Computed values

According to PET-OMAD-S (machine-learned potential), TaNbCu3Ag3 (P4mm) has an average volume per atom of 14.9 Å3/atom. According to PBEsol, F6 Li1 Na1 Sn2 (R3, #146) has a lowest optical phonon frequency at Γ (imaginary shown as negative) of 55.22 cm⁻¹, an average electronic part of the relative permittivity of 2.871, a polarization-averaged long-wavelength refractive index of 1.694 and a double refraction (ne − no) of -0.005. According to PBEsol, Bi1 Na1 O6 Sc2 (R3, #146) (at 16 GPa) (remark: without LO-TO splitting) has a maximum zone-center phonon frequency (no LO-TO splitting) of 711 cm⁻¹. According to HSE06, C1 N1 Ti2 Zr2 (Cmmm, #65) has an average volume per atom of 14.4 Å3/atom. According to r2SCAN-L, Ge5 Si1 (P3m1, #156) has an average volume per atom of 22.5 Å3/atom. According to HISS, Cu2 K3 Rb1 Sb2 (Pm, #6) has a calculated energy band gap of 1.88 eV. At the PET-MAD-S 1.6 (machine-learned potential) level, Ge1 O8 Si1 Zr2 (I-4, #82) shows an average volume per atom of 10.2 Å3/atom. At the HSE06 level, Ga5 In2 Sb7 (R3m, #160) shows a calculated energy band gap of 0.29 eV. According to LDA, As1 In5 P2 Sb2 (I-4m2, #119) has an average volume per atom of 28.7 Å3/atom. At the HSE06+D3(BJ) level, BSeF (P3m1) shows a calculated energy band gap of 4.11 eV. According to PBEsol, Ba1 Ga2 Mg1 Zn1 (I-4m2, #119) (ε_[110] = -1%, uniaxial) has a lowest optical phonon frequency at Γ (imaginary shown as negative) of 84.79 cm⁻¹. According to LDA, K2AuCuSe2 (C2/m) (remark: doubtful) has a static k value of 9.3. According to PET-OMAD-S (machine-learned potential), Al3 Ba2 Si1 (P-6m2, #187) has an arithmetic mean of the Voigt and Reuss shear moduli of 26.96 GPa, a Young's modulus (Voigt–Reuss–Hill average) of 66.11 GPa, an elastic stiffness coefficient c11 of 86.08 GPa, an elastic stiffness coefficient c12 of 31.20 GPa, an elastic stiffness coefficient c13 of 20.17 GPa and an elastic stiffness coefficient c33 of 57.35 GPa. According to PBEsol, Mg1 Se4 Zn3 (Pmm2, #25) has a S-wave velocity of the polycrystalline material of 2.235 km/s and a Debye characteristic temperature from elastic data of 261.1 K. When CuInSe2 (I-42d) at ambient pressure is measured, the volume is 24.24 Å³/atom (diffraction). According to r2SCAN+D3(BJ), CuInSe2 (Pm) (at 0.5 GPa) has an average volume per atom of 22.9 Å3/atom. According to PBEsol, Co2 Gd2 Ge1 Si5 (Amm2, #38) has a ρ of 6.849 g/cm3, an average nearest-neighbor distance ⟨dNN⟩ of 2.364 Å, a lattice constant a of 5.735 Å, a lattice parameter b of 5.728 Å, a lattice constant c of 9.528 Å and a mean nearest-neighbour distance of Si of 2.215 Å. At the r2SCAN level, Hf1 Mg1 Zn4 (P6/mmm, #191) shows an average DOS within approximately ±0.2 eV of the Fermi level of 0.268 states/eV per atom, an intraband plasma frequency ωp (isotropic average) of 5.616 eV, an unscreened plasma energy in the basal plane of 5.466 eV, a Drude plasma energy ħω_p along the c axis of 5.904 eV, a direction-averaged ρλ of 13.57 10⁻¹⁶ Ω m² and a (ρλ)_ab of 13.86 10⁻¹⁶ Ω m². At the PBEsol level, Cl5 Fr2 O1 W1 (I4mm, #107) (under biaxial strain of +3% in the (001) plane, other dimensions fixed) (remark: doubtful: the cell may not be fully relaxed; without LO-TO splitting) shows a maximum zone-center phonon frequency (no LO-TO splitting) of 953 cm⁻¹. According to PET-MAD-S 1.6 (machine-learned potential), orthorhombic LaTaO4 has a lowest optical phonon frequency at Γ (imaginary shown as negative) of 47.28 cm⁻¹. According to SevenNet-l3i5 (machine-learned potential), O8 Si3 W1 (Immm, #71) has a bulk modulus K of 241 GPa. According to r2SCAN+rVV10, Au1 Ca1 Ge2 Pd1 (I-4m2, #119) has an average volume per atom of 19.3 Å3/atom. According to HSE06, Cu1 Ga3 Sb2 Te2 (P-4m2, #115) (using the CuGa3As2Te2 cell parameters) has a calculated energy band gap of 1.02 eV. According to PBEsol, K2 O4 W1 (I-42m, #121) has a lowest optical phonon frequency at Γ (imaginary shown as negative) of 70.36 cm⁻¹, an average electronic part of the relative permittivity of 2.108, a polarization-averaged long-wavelength refractive index of 1.452 and a double refraction (ne − no) of 0.007. At the PBEsol level, Ca5 O6 Sr1 (C2/m, #12) (-1% (001) biaxial strain) (remark: without LO-TO splitting) shows a maximum zone-center phonon frequency (no LO-TO splitting) of 477 cm⁻¹.